## SbFeO$_{3}$ (R3c, No. 161), +2.25% [11-20]/[0001] shear strain
PBE+U results
maximum atom-resolved spin moment: 4.181 μ_B

## PbTiO$_{3}$ (P4mm, No. 99), +3.6% equibiaxial strain in (001)
DFT (PBEsol) results
volume: 12.7 Å3/atom
measured: unstrained PbTiO3 (P4mm): volume = 12.68 Å³/atom (298 K, diffraction)

## GdW$_{2}$BSi (Cmcm, No. 63)
PBE+U results
lattice constant a: 3.904 angstrom
b-axis lattice constant: 11.41 angstrom
c: 7.735 angstrom

## Mg$_{3}$Zn$_{2}$O$_{5}$ (R-3m, No. 166), -4.5% biaxial strain in (0001), no Poisson relaxation
rigid-ion Morse (force field) results
strain energy per atom: 57.70 meV/atom
mean in-plane stress (negative in compression): -24.63 GPa

## CaSnHf$_{2}$O$_{6}$ (Amm2, No. 38)
r2SCAN meta-GGA results
hole eff. mass (directional harmonic avg.): 0.772 m₀

## Sr$_{2}$HfSiO$_{6}$ (P4/mmm, No. 123), P = 5 GPa
r2SCAN meta-GGA results
remark: doubtful
hole eff. mass (directional harmonic avg.): 1.291 m₀

## Mo$_{3}$Fe$_{3}$In$_{2}$ (R-3m, No. 166)
DFT (PBEsol) results
density of states within about 0.2 eV of the Fermi energy: 1.010 states/eV per atom
spin polarization around the Fermi energy: 0.37 %
maximum atom-resolved spin moment: 2.091 μ_B

## WTiSe$_{3}$Te, 2D sheet
DFT (PBEsol) results
density of states within about 0.2 eV of the Fermi energy: 0.565 states/eV per atom

## SrAl2HfO6 (P4/mmm)
MACE-MPA-0 (machine-learned potential) results
K$_{0}$: 184 GPa

## NiIr (Imma)
MACE-MPA-0 (machine-learned potential) results
Voigt–Reuss–Hill shear modulus: 128.7 GPa
modulus of elasticity (Hill average): 335.4 GPa
largest normal-mode wavenumber at the simulation cell's Brillouin-zone center: 222.2 cm⁻¹
energy relative to the P4/mmm ordering: 0.139 meV/atom
Poisson's ratio (Hill): 0.303
polycrystalline P-wave velocity: 5.319 km s⁻¹

## Sr$_{2}$Cd$_{4}$TlIn (R-3m, No. 166)
DFT (PBEsol) results
volume: 25.8 Å3/atom

## Cs2Tl2Br3Cl3 (Fmm2)
r2SCAN meta-GGA results
electron band mass: 0.28 m₀

## NbTi$_{2}$VSi$_{4}$ (Pmmm, No. 47)
DFT (PBE) results
density of states within about 0.2 eV of the Fermi energy: 0.555 states/eV per atom

## β-NbNO, +1.5% equibiaxial strain in (001)
MACE-MPA-0 (machine-learned potential) results
strain energy per atom: 5.784 meV/atom
mean in-plane stress (negative in compression): 5.470 GPa

## B1 ZrN
optB88-vdW results
remark: without LO-TO splitting
top zone-centre optical mode: 477 cm⁻¹

## ScSbTe$_{3}$ (Cm, No. 8), P = 1 GPa
PBE+D3(BJ) results
volume: 27.6 Å3/atom

## Cu$_{3}$AgBr$_{4}$ (P-43m, No. 215)
DFT (PBEsol) results
remark: without LO-TO splitting
top zone-centre optical mode: 169 cm⁻¹

## Ge$_{3}$Si (P-4m2, No. 115), -3% biaxial strain in (100), no Poisson relaxation
GFN1-xTB (tight binding) results
wavenumber of the lowest-lying optical phonon at the Brillouin zone centre (negative if imaginary): 49.94 cm⁻¹

## W$_{7}$Ru (P-4m2, No. 115)
PET-OMat-S (machine-learned potential) results
Voigt–Reuss–Hill shear modulus: 109.0 GPa
modulus of elasticity (Hill average): 289.3 GPa
elastic modulus C$_{11}$: 516.9 GPa
elastic modulus C$_{12}$: 151.9 GPa
elastic modulus C$_{13}$: 162.6 GPa
elastic modulus C$_{33}$: 516.1 GPa

## CdCl2-type MnCl$_{2}$
rev-vdW-DF2 results
remark: not the ground state
mass density: 3.106 g/cm³
mean distance to the closest neighbouring atom: 2.530 angstrom
lattice constant a: 3.661 angstrom
c: 17.39 angstrom
average distance from the Mn site to its 6 nearest neighbors: 2.530 angstrom
measured: density = 3 g/cm³ (scacchite, X-ray cell), a = 3.69, c = 17.461 Å (rhombohedral, 298 K, hexagonal axes, X-ray powder diffraction)

## WMo$_{3}$N$_{4}$ (C2/m, No. 12), -1.5% [010] uniaxial strain
DFT (PBEsol) results
volume: 9.8 Å3/atom

## In$_{2}$GaAlO$_{6}$ (Cm, No. 8)
DFT (PBEsol) results
lattice constant a: 12.28 angstrom
b-axis lattice constant: 3.194 angstrom
c: 5.943 angstrom
mass density: 6.062 g/cm³
mean distance to the closest neighbouring atom: 1.914 angstrom
β (conventional cell): 96.93 degrees

## MnFeCo$_{3}$Ni$_{3}$ (Pmmm, No. 47)
DFT (PBE) results
density of states within about 0.2 eV of the Fermi energy: 1.128 states/eV per atom
spin polarization around the Fermi energy: 9.85 %
maximum atom-resolved spin moment: 2.661 μ_B

## SrPb (Cmcm, No. 63)
SCAN results
remark: doubtful: it includes the strain energy of another functional's geometry
formation energy from the elements: -0.76 eV per atom

## Cd$_{2}$MgTe$_{3}$ (I-4m2, No. 119)
DFT (PBE) results
Voigt–Reuss–Hill shear modulus: 13.33 GPa
modulus of elasticity (Hill average): 35.53 GPa
elastic modulus C$_{11}$: 57.17 GPa
elastic modulus C$_{12}$: 19.71 GPa
elastic modulus C$_{13}$: 29.68 GPa

## HfTa$_{2}$N$_{3}$ (P2/m, No. 10)
PET-OMat-S (machine-learned potential) results
K$_{0}$: 283 GPa

## Cd2SeTe (P3m1)
PET-MAD-S 1.6+D3(BJ) (machine-learned potential) results
Voigt–Reuss–Hill shear modulus: 8.03 GPa
modulus of elasticity (Hill average): 22.69 GPa
elastic modulus C$_{11}$: 57.78 GPa
elastic modulus C$_{12}$: 36.60 GPa
elastic modulus C$_{13}$: 32.19 GPa
elastic modulus C$_{33}$: 72.15 GPa

## SnSi$_{7}$ (R3m, No. 160), -1% equibiaxial strain in (0001)
DFT (PBE) results
lattice constant a: 3.924 angstrom
c: 39.21 angstrom
mass density: 3.003 g/cm³
mean distance to the closest neighbouring atom: 2.385 angstrom
d$_{min}$(Si–first shell): 2.349 angstrom
longest center-to-vertex distance in the Si coordination polyhedron: 2.612 angstrom

## In6Te3SeS2, sheet
r2SCAN meta-GGA results
lattice constant a: 4.143 angstrom
b-axis lattice constant: 21.34 angstrom
mean distance to the closest neighbouring atom: 2.657 angstrom
thickness d from the bottommost to the topmost atom: 5.855 angstrom

## TiTa$_{2}$NbC$_{4}$ (P2/m, No. 10), +1.6% [010] uniaxial strain
r2SCAN meta-GGA results
density of states within about 0.2 eV of the Fermi energy: 0.316 states/eV per atom

## Mg$_{3}$SeTe$_{2}$ (P-3m1, No. 164)
DFT (PBEsol) results
volume: 23.9 Å3/atom

## ReMoO6 (Amm2)
rev-vdW-DF2 results
mass density: 6.276 g/cm³
mean distance to the closest neighbouring atom: 1.811 angstrom
lattice constant a: 3.765 angstrom
b-axis lattice constant: 3.775 angstrom
c: 14.08 angstrom
average distance from the Re site to its 5 nearest neighbors: 1.870 angstrom